Simulation summary

At the r²SCAN level, Eu3PBi (space group P-6m2) shows an average volume per atom of 40 Å³ per atom.

At the PBE level, tetragonal SrCoSO2 (space group P4/mmm) shows an average volume per atom of 15 Å³ per atom.

According to PET-OMat-S (machine-learned potential), tetragonal ordered InSb0.5As0.5 (space group P-4m2) (P-4m2 order with 67% unlike pairs) has an average volume per atom of 33 Å³ per atom.

According to GFN1-xTB (tight binding), wurtzite gallium arsenide (space group P63mc) has an average volume per atom of 24 Å³ per atom. Experimentally, GaAs (F-43m) has a volume of 22.59 Å³/atom (diffraction).

At the GFN1-xTB (tight binding) level, trigonal ordered In0.25Ga0.75N (space group P3m1) shows an average volume per atom of 14 Å³ per atom.

At the SevenNet-0 (machine-learned potential) level, n = 3 Ruddlesden–Popper Sr4Ti3O10 shows an average volume per atom of 13 Å³ per atom.

At the PBE level, MoSi2C3 (space group Imm2) (-2.25% uniaxial strain along [100]) shows an average volume per atom of 11 Å³ per atom.

According to PET-OMat-S (machine-learned potential), tetragonal IrCoSi4 (space group P4/mmm) has an average volume per atom of 14 Å³ per atom.

At the PET-MAD-S 1.6 (machine-learned potential) level, Pb5C3Ge2 (space group P3m1) (at 1.5 GPa) shows an average volume per atom of 23 Å³ per atom.

At the PBE level, orthorhombic FePdB2 (space group Amm2) (-1.2% biaxial strain in the (001) plane) shows an average volume per atom of 9 Å³ per atom.

At the GFN1-xTB (tight binding) level, trigonal ordered Ge0.25Si0.75 (space group P3m1) (+1.6% uniaxial strain along [0001]) shows an average volume per atom of 23 Å³ per atom.

At the spline MEAM (force field) level, cubic tantalum (Ta) (space group Im-3m) (-1% biaxial strain in the (001) plane) shows an average volume per atom of 18 Å³ per atom. As measured, unstrained Ta (Im-3m) has a volume of 18.01 Å³/atom (diffraction).

At the PBEsol level, orthorhombic CuAl5 (space group Amm2) shows an average volume per atom of 15 Å³ per atom.

According to r²SCAN, monoclinic SnGe4Si7 (space group Cm) (+0.75% uniaxial strain along [010]) has an average volume per atom of 22 Å³ per atom.

At the rev-vdW-DF2 level, B1 zirconium nitride (-2.4% uniaxial strain along [110]) shows an average volume per atom of 12 Å³ per atom. Experiment gives unstrained ZrN (Fm-3m) a volume of 11.99 Å³/atom (diffraction).

According to rigid-ion Morse (force field), tetragonal silica (SiO2) (space group I4/mmm) has an average volume per atom of 18 Å³ per atom. Experimentally, SiO2 (P3121) has a volume of 12.62 Å³/atom (diffraction).

At the PBE level, orthorhombic SrCaTi2O6 (space group Cmmm) shows an average volume per atom of 12 Å³ per atom.

According to LDA, orthorhombic KYZn2Sb2 (space group Pmm2) (at 3 GPa) has an average volume per atom of 23 Å³ per atom.

According to PBE, monoclinic ordered In0.75Ga0.25N (space group Cm) (-1.2% biaxial strain in the (001) plane) has an average volume per atom of 15 Å³ per atom.

According to LDA, monoclinic cadmium metastannate (CdSnO3) (space group C2/m) (-2% biaxial strain in the (001) plane) has an average volume per atom of 13 Å³ per atom.

At the PBEsol level, orthorhombic YSc5N6 (space group Pmmm) shows an average volume per atom of 12 Å³ per atom.

At the r²SCAN level, AgHgAsO3 (space group Cc) shows an average volume per atom of 15 Å³ per atom.

According to PET-OMAD-S (machine-learned potential), tetragonal Sc2In3GaN6 (space group P4mm) (-2.4% uniaxial strain along [001]) has an average volume per atom of 12 Å³ per atom.

At the PBEsol level, cubic KCrCl3 (space group Pm-3m) shows an average volume per atom of 23 Å³ per atom.

According to PET-OMat-S (machine-learned potential), tetragonal ordered Cd0.2Hg0.8S (space group I-4m2) has an average volume per atom of 27 Å³ per atom.

According to optB86b-vdW, cubic palladium (Pd) (space group Fm-3m) has an average volume per atom of 15 Å³ per atom. Measurements on Pd (Fm-3m) find a volume of 14.75 Å³/atom (diffraction).

According to PET-OMat-S (machine-learned potential), Co3O4 (space group Fd-3m) has an average volume per atom of 10 Å³ per atom. When Co3O4 (Fd-3m) is measured, the volume is 9.43 Å³/atom (296 K, diffraction).

According to PBEsol, cubic nickel (Ni) (space group Fm-3m) (-0.75% biaxial strain in the (111) plane) has an average volume per atom of 10 Å³ per atom. As measured, unstrained Ni (Fm-3m) has a volume of 10.94 Å³/atom (293 K, diffraction).

According to CHGNet 0.3.0 (machine-learned potential), tetragonal manganese niobate (MnNb2O6) (space group P42/mnm) (-0.8% uniaxial strain along [110]) has an average volume per atom of 12 Å³ per atom. As measured, unstrained MnNb2O6 (Pbcn) has a volume of 11.73 Å³/atom (diffraction).

At the PBEsol level, monoclinic PtNi5Ge2Si4 (space group Pm) shows an average volume per atom of 12 Å³ per atom.

According to LDA, MnFeGaAs (space group P21) (+0.75% biaxial strain in the (010) plane) has an average volume per atom of 12 Å³ per atom.

According to LDA, Mo3Ag (space group P2/m) (+1.5% uniaxial strain along [100]) has an average volume per atom of 15 Å³ per atom.